Computed values

With DFT (PBEsol), we obtain for SnWO5 in No. 107 (remark: doubtful) an electron effective mass of 1.09 electron masses.
Calculations on 21R-SiC (uniaxially strained by +1.5% along [1-100], zero transverse strain) with GFN1-xTB (tight binding) yield an electron effective mass of 0.57 electron masses. In the lab, unstrained SiC (phase not stated) shows an electron mass of 0.6 m_e (mean value).
With DFT (PBE), we obtain for ordered CdS0.5Se0.5 in No. 8 a volume of 27.9 Å³ per atom.
With optB88-vdW, we obtain for Na4Mn4PAs3 in No. 25 (magnetic moments reversed on every other (100) plane) a largest spin moment on one atom of 3.218 μB.
Calculations on ordered Cd0.75Zn0.25Se in No. 156 (under biaxial strain of -2.25% in the (0001) plane) with MACE-MPA-0 (machine-learned potential) yield an energy relative to the unstrained cell of 7.291 meV/atom and a mean in-plane stress, positive in tension of -1.859 GPa.
With DFT (PBE), we obtain for LiLaSn2O6 in No. 225 a bulk modulus of 153 GPa.
With DFT (PBEsol), we obtain for YSc2In2N5 in No. 166 (R-3m-type order, 0% pairs of dissimilar atoms) a calculated band gap of 0.64 eV.
With CHGNet 0.3.0 (machine-learned potential), we obtain for YFeCu in No. 74 (under biaxial strain of +1% in the (001) plane) an energy relative to the unstrained cell of 1.021 meV/atom and a mean in-plane stress, positive in tension of 1.044 GPa.
Calculations on MnZrO3 in No. 148 with DFT (PBE) yield a formation energy of -2.57 eV per atom.
With PBE+D3, we obtain for Hg2ZnS3 in No. 5 an electron effective mass of 0.45 electron masses.
With GW (G0W0 from PBE), we obtain for 1T-HfSe2 in No. 164 a calculated band gap of 0.94 eV. In experiments on HfSe2 (P-3m1), the band gap is 1.13 eV.
Calculations on wurtzite AlN (ε_biax = +1.6% in the (10-10) plane, all other strains zero) with DFT (PBEsol) (remark: without LO-TO splitting) yield a highest zone-center phonon of 689 cm⁻¹. As measured, AlN (F-43m) has a highest zone-centre phonon of 646 cm⁻¹ (film, infrared spectroscopic ellipsometry).
With DFT (r2SCAN), we obtain for Pt3ZnO6 in No. 65 (remark: doubtful) a hole mass (harmonic mean over directions) of 0.832 m_e.
With HSE06@PBE, we obtain for α-CsPbI3 in Pm-3m a calculated smallest direct gap of 1.875 eV.
Calculations on MoReS2Te2 in No. 44 (under biaxial strain of +1.2% in the (001) plane) with PET-OMAD-S (machine-learned potential) yield an energy relative to the unstrained cell of 1.745 meV/atom and a mean in-plane stress, positive in tension of 1.050 GPa.
With MACE-MPA-0 (machine-learned potential), we obtain for TiWRuAl2 in I4mm a lowest optical phonon at the zone centre (negative if imaginary) of 113.9 cm⁻¹.
With PET-OMat-S (machine-learned potential), we obtain for BiAlO3 in No. 160 (under biaxial strain of +1.5% in the (0001) plane) a volume of 11.8 Å³ per atom.
Calculations on hexagonal NiSe in P63/mmc with WC yield a density of states within about 0.2 eV of the Fermi level of 0.646 states/eV per atom and a mean Fermi velocity of 4.085 10⁵ m/s.
With DFT (PBE), we obtain for Pb2ZrTiO6 in P4mm a formation energy of -2.54 eV per atom.
Calculations on PtPd2NiSi4 in No. 6 (under biaxial strain of -1% in the (010) plane) with BLYP yield a density of states within about 0.2 eV of the Fermi level of 0.251 states/eV per atom.
Calculations on InGaO3 in P63/mmc with PET-MAD-S 1.6 (machine-learned potential) yield a bulk modulus of 192 GPa.
With DFT (PBE), we obtain for ordered Ge0.25Si0.75O2 in No. 12 (under biaxial strain of +1.5% in the (100) plane) a longest distance from Si to its first shell of neighbours of 1.873 Å and a strain normal to the (100) plane of -1.335 %.
Calculations on InGaNSb in No. 156 with DFT (PBE) yield a density of states within about 0.2 eV of the Fermi level of 0.275 states/eV per atom.
Calculations on ordered GaP0.25Sb0.75 in No. 25 with PBEsol+D3(BJ) (remark: doubtful: it includes the strain energy of another functional's geometry) yield a formation energy of -0.11 eV per atom.
Calculations on AuCu3-type ScGa3 with DFT (r2SCAN) yield a longitudinal speed of sound in a polycrystal of 4.697 km/s, a transverse speed of sound in a polycrystal of 2.613 km/s and an elastic Debye temperature of 337.2 K.
With DFT-LDA, we obtain for Pd3Ni3GeSi2 in No. 6 (-1.5% [100] uniaxial strain) a density of states within about 0.2 eV of the Fermi level of 0.251 states/eV per atom.
With r2SCAN+D3(BJ), we obtain for BaSrGa4Te8 in No. 5 (+1.5% [001] uniaxial strain) a calculated band gap of 0.44 eV.
Calculations on Hg2Zn2S3Se in No. 156 with DFT (PBEsol) yield a volume of 23.0 Å³ per atom.
Calculations on fluorite-type PtSn2 with optB86b-vdW yield a formation energy of -0.47 eV per atom.
With DFT (PBE), we obtain for Sc3InGa2N6 in Cm (remark: doubtful: it includes the strain energy of another functional's geometry) a formation energy of -0.86 eV per atom.
Calculations on SbGaPAs in No. 25 with PET-MAD-S 1.6 (machine-learned potential) yield a lowest optical phonon at the zone centre (negative if imaginary) of 51.47 cm⁻¹.
With DFT (r2SCAN), we obtain for a freestanding sheet of HfS2 an electron effective mass of 0.46 electron masses.